With HSE06, we obtain for the (100) As2S5 surface in Fdd2 (AsS termination above S, from the bulk band edges) an electron affinity of 4.05 eV.
Calculations on the (0001) MoTe2 surface in P-6m2 (Te termination above Mo, from the bulk band edges) with r2SCAN+rVV10 yield an electron affinity of 3.95 eV. In experiments on MoTe2 (P63/mmc), the electron affinity is 4.14 eV (film, 5.6 nm, UPS valence edge combined with the Tauc gap).
Calculations on the (101) BaO12Sr3Ti4 surface in P4/mmm (O (out of TiO2) termination above Sr (out of SrO), O (out of TiO2), Sr (out of SrO), TiO2 and SrO, from the bulk band edges) with r2SCAN yield an electron affinity of 2.19 eV.
Calculations on the (001) Ba3LiO9Ru2 surface in Cmcm (Li termination above BaO3, from the bulk band edges) with HSE06 yield an electron affinity of 4.15 eV.
Calculations on the (101) Cu2GaInSe4 surface in I-4 (Se termination above Ga, from the bulk band edges) with HSE06 yield an electron affinity of 4.61 eV.
Calculations on the (001) As4In2MgSn surface in I-42m (a half layer of In termination above 2 As, from the bulk band edges) with HSE06 yield an electron affinity of 4.16 eV.
Calculations on the (021) surface of SnS in Cmcm (ending in Sn over S, from the bulk band edges) with r2SCAN+rVV10 yield an electron affinity of 3.98 eV. In experiments on SnS (Pnma), the electron affinity is 3.65 eV (single crystal, 300 K, XPS and IPES).
Calculations on the (010) surface of Cu3Ga2(SeO3)6 in P21/c (ending in Cu (out of CuGa2) over 3 O (out of 4 O), SeO, Cu, SeO (out of Se2O), 2 O, half a plane of O and Se2O, from the bulk band edges) with HSE06 yield an electron affinity of 4.16 eV.
With HSE06, we obtain for the (101) surface of Ag2InBS4 in I-4 (ending in Ag over S, from the bulk band edges) an electron affinity of 3.92 eV.
Calculations on the (100) As7BiGa8 surface in F-43m (a half layer of Ga termination above BiAs3, 4 Ga and 4 As, from the bulk band edges) with r2SCAN yield an electron affinity of 3.95 eV.
With HSE06, we obtain for the (100) O5Se2 surface in P21/c (2 O termination above 3 O, from the bulk band edges) an electron affinity of 4.48 eV.
Calculations on the (001) C20H12Cd3N14S6 surface in P-1 (S (out of NS) termination above 2 H (out of H2N), C, 2 C, N (out of H2N), CN, H, N (out of NS) and Cd, from the bulk band edges) with HSE06 yield an electron affinity of 3.71 eV.
With HSE06, we obtain for the (0001) BCl20Cs3Zr7 surface in R-3c (Cl termination above ZrCl7 (out of ZrCl12) and 3 Zr, from the bulk band edges) an electron affinity of 4.17 eV.
With HSE06, we obtain for the (10-116) Se3TeZn4 surface in R3m (Se3TeZn4 termination above Se3TeZn4, from the bulk band edges) an electron affinity of 3.93 eV.
With HSE06, we obtain for the (10-1) AgF6O2SSb surface in P21/c (4 F termination above F, from the bulk band edges) an electron affinity of 4.35 eV.
Calculations on the (001) CsGaTe2 surface in C2/c (2 Te termination above Cs, from the bulk band edges) with HSE06 yield an electron affinity of 2.34 eV.